First-principles data

DFT (r2SCAN) run on Rb4Cu3CoF12 (No. 38) finished: magnetic moment per atom = 0.1 Bohr magnetons per atom
DFT (PBEsol) run on SnSi7C8 (No. 156), uniaxial [0001] strain of -3% finished: unit-cell parameter a = 3.148 Å, unit-cell edge length c = 20.02 Å, D_calc = 3.977 g/cm³, ⟨dNN⟩ = 1.865 Å, shortest Si nearest-neighbour distance = 1.819 Å, longest Si–X distance (X = first-shell neighbor) = 1.909 Å
DFT (PBE) run on Ba2SrTi3O9 (Cmmm), -1.2% uniaxial strain along [010] finished: CBM effective mass = 0.60 m_e
DFT (r2SCAN) run on Ba2TiSnO6 (No. 123), uniaxial ε_[001] = +2%, ε⊥ = 0 finished: theoretical band-gap energy = 2.8 eV
TPSS run on perovskite rubidium trifluoromanganate, biaxially strained by +2.4% in the (001) plane finished: magnetic moment per atom = 0.0 Bohr magnetons per atom
GFN1-xTB (tight binding) run on Co2PtNiSi4 (Pm), +2.4% uniaxial strain along [010], other dimensions held (remark: doubtful: it relaxed to a cell whose proportions differ from the given one's by over 8%) finished: strain energy = 4.307 meV per atom, uniaxial stress σ (positive in tension) = 3.734 GPa
DFT (PBE) run on WVO4 (No. 65) finished: V/N = 11 Å³/atom
HSE06@PBE run on In5Al3N8 (No. 12), biaxially strained by +1% in the (010) plane finished: theoretical band-gap energy = 2.0 eV
TPSS run on Mn2Cu3 (No. 12), biaxially strained by +3% in the (001) plane finished: D(E) averaged from about 0.2 eV below to about 0.2 eV above EF = 0.683 states/eV per atom, spin polarisation of the electronic states near the Fermi level = -39.69 %, largest local magnetic moment (spin contribution) = 3.232 μ_B
DFT (r2SCAN) run on RbKFeO2 (No. 19) finished: magnetic moment per atom = 0.0 Bohr magnetons per atom
DFT (PBE) run on Hf4ZrCN4 (No. 160) finished: D(E) averaged from about 0.2 eV below to about 0.2 eV above EF = 0.312 states/eV per atom
DFT (PBE) run on K6ZnS4 (No. 186) finished: E_f = -1.1 eV/atom
DFT-LDA run on ZrWO5 (No. 31) finished: V/N = 14 Å³/atom
DFT (r2SCAN) run on indium monoantimonide finished: V/N = 35 Å³/atom [observed: volume = 34.12 Å³/atom (diffraction)]
DFT (PBE) run on Pd5CdAs (P4/mmm), -2.25% uniaxial strain along [001] finished: D(E) averaged from about 0.2 eV below to about 0.2 eV above EF = 0.366 states/eV per atom, strain energy = 2.941 meV per atom, uniaxial stress σ (positive in tension) = -2.672 GPa
DFT (PBEsol) run on B2 TaRu (Pm-3m) (remark: doubtful: the cell is unstable against strain in DFT) finished: elastic modulus C11 = 140.2 GPa, elastic modulus C12 = 337.4 GPa, elastic modulus C44 = 90.60 GPa
DFT-LDA run on LiSr2LaTi4O12 (No. 139) finished: E_f = -3.5 eV/atom
MACE-MPA-0 (machine-learned potential) run on MgZn3O4 (No. 156), biaxially strained by +0.5% in the (11-20) plane finished: strain energy = 0.342 meV per atom, mean in-plane stress (negative in compression) = 0.893 GPa
PET-OMat-S (machine-learned potential) run on Zn7S4Se3 (No. 160), biaxially strained by +0.75% in the (0001) plane finished: V/N = 22 Å³/atom
DFT (PBEsol) run on ScNbGe2Te2 (P4mm) finished: D_calc = 7.373 g/cm³, ⟨dNN⟩ = 2.803 Å, unit-cell parameter a = 3.798 Å, unit-cell edge length c = 8.407 Å, average distance from the Nb site to its 9 nearest neighbors = 2.870 Å
DFT (PBE) run on HfZrGe2O8 (C222) finished: CBM effective mass = 0.56 m_e
DFT (PBEsol) run on LuScAl2O6 (No. 14) (remark: without LO-TO splitting) finished: highest Γ-point phonon frequency = 800 cm-1
SevenNet-l3i5 (machine-learned potential) run on zirconium orthogermanate (No. 4) (remark: doubtful; without LO-TO splitting) finished: highest Γ-point phonon frequency = 724 cm-1 [observed: ZrGeO4 (I41/a): highest zone-centre phonon = 802 cm⁻¹ (powder, Raman spectroscopy)]
DFT (PBE) run on GeSi2N4 (No. 6), biaxially strained by +3% in the (001) plane finished: V/N = 12 Å³/atom